Computed values

We ran DFT-PBEsol on Au4Se4Br3Cl (space group P1) and found that its average volume per atom is 27.5 Å^3/atom.
When Nb₂GaSb₃ (space group P4̄m2) is calculated with SCAN, the calculated energy band gap is 0.00 eV.
When BaPt₂As (space group I4̄2d) ([110] axis strained uniaxially by -2%) is calculated with r2SCAN+SOC (remark: doubtful), the N(E) within ~0.2 eV of E_F is 0.307 states/eV per atom.
When CsRbLiInH₆ (space group P3m1) is calculated with DFT-PBEsol, the static dielectric constant is 10.7.
We ran DFT (LDA) on Bi2Te3-type In₂Te₃ and found that its N(E) within ~0.2 eV of E_F is 0.335 states/eV per atom.
When TiMo₃S₅Se₃ (space group P3m1) (same cell size and shape as TiSn₃S₅Se₃) is calculated with optB86b-vdW, the magnetic moment is 0.33 Bohr magnetons per atom.
We ran mBJ on cubic CaGeO3 perovskite (space group Pm-3m) and found that its calculated energy band gap is 2.93 eV.
We ran HSE06+D3(BJ) on GeSe (space group Cmc2₁) and found that its calculated energy band gap is 0.00 eV. In experiments on GeSe (Pnma), the band gap is 1.2 eV (optical).
We ran DFT (LDA) on Pt₇Ga (space group Fm3̄m) (same cell size and shape as Rh₇Ga) (remark: doubtful) and found that its N(E) within ~0.2 eV of E_F is 0.993 states/eV per atom.
We ran DFT-PBEsol on LuSc3N4 (space group P-6m2) and found that its average volume per atom is 13.8 Å^3/atom.
We ran DFT-PBEsol on EuOH (space group R3̄m) ((0001) biaxial strain, ε = -3%) and found that its lowest Γ-point phonon frequency excluding acoustic modes (imaginary reported as negative) is 98.81 cm-1.
When Na₂RuBr₆ (space group Fm3̄m) is calculated with SevenNet-l3i5 (machine-learned potential) (remark: without LO-TO splitting), the highest optical phonon frequency at Γ is 233 cm-1.
When ZnWF₆ (space group R3̄) is calculated with DFT (LDA) (remark: doubtful: it includes the strain energy of another functional's geometry), the enthalpy of formation is -2.39 eV atom⁻¹.
When NaLi₂O₃ (space group R32) is calculated with DFT-HSE06, the harmonic mean of the directional hole effective masses is 2.286 m₀.
We ran DFT-PBEsol on Cu₃InSb (space group P6̄m2) and found that its average volume per atom is 17.0 Å^3/atom.
We ran DFT-PBEsol on ScNb3Zr2 (space group P-62m) (on the lattice of ScHf3Zr2) and found that its N(E) within ~0.2 eV of E_F is 1.354 states/eV per atom.